- rhombohedral HfZrWMo₃ in #160, Ta on the Mo site (TaMo), site fraction 1/12: DFT (PBEsol) density of states within about 0.4 eV of the Fermi level 0.573 states/eV per atom
- (0001) rhombohedral Fe₂O₃ surface in #167, 8.8-Å-thick slab: DFT (r2SCAN) work function 3.3 eV; vs lab value: Fe2O3 (α, R-3c): work function = 5.4 eV (single crystal, (0001) face, polished and annealed)
- SnGeO4 in Pmn21, (100) surface, 9.3 Å film: PBEsol+D3(BJ) electron affinity 6.3 eV
- monoclinic HfZrS₄ in #12, two-dimensional crystal, layer count 1: rev-vdW-DF2 electron affinity 5.5 eV
- monoclinic Sc₈AlInN₁₀ in #10: PET-OMAD-S (machine-learned potential) formation energy -1.8 eV/atom
- (11-20) rhombohedral CoNiSi₄ surface in #166, 7.5-Å-thick slab: DFT (PBE) work function 5.0 eV
- (110) fct FePt surface, 7.6-Å-thick slab: DFT (PBEsol) mean distance to the nearest neighbour 2.610 Å, distance between the film's outermost nuclei 5.633 Å, shortest distance between two atoms 2.609 Å
- Al in Fm-3m, (111) surface, 9.2 Å film: DFT (r2SCAN) work function 4.1 eV; vs lab value: work function = 4.25 eV (fcc, (111) face)
- ullmannite-type NiSbSe: DFT (PBEsol) volume 18 Å³/atom; vs lab value: volume = 18.79 Å³/atom (diffraction)
- orthorhombic Pb₂ZrTiO₆ in #25, P on the O site (PO) (next to 2 Zr), 8.33% P substitution: MS2 (remark: doubtful) net spin moment of the cell 0.998 μB
- Hf3CN2 in P21/m: DFT (r2SCAN) calculated band gap 0.0 eV
- monoclinic InAlO₃ in #8: vdW-DF-C09 mean electron effective mass 0.24 m_e
- (110) cubic AlN surface in #216, 10.8-Å-thick slab: HSE06@PBE electron affinity 2.7 eV; vs lab value: AlN (P63mc): electron affinity = 1.9 eV
- MgZnSn₆O₈, two-dimensional crystal: MACE-MPA-0+D3(BJ) (machine-learned potential) energy of mixing from MgSn3O4 and ZnSn3O4 as such sheets -0.718 meV/atom
- hexagonal TaNbN₂ in #187: PET-OMat-S (machine-learned potential) (remark: without LO-TO splitting) highest zone-center phonon frequency 635 cm-1
- (100) orthorhombic TiNbO₄ surface in #65, 9.9-Å-thick slab: DFT (LDA) density of states within about 0.2 eV of the Fermi level 0.443 states/eV per atom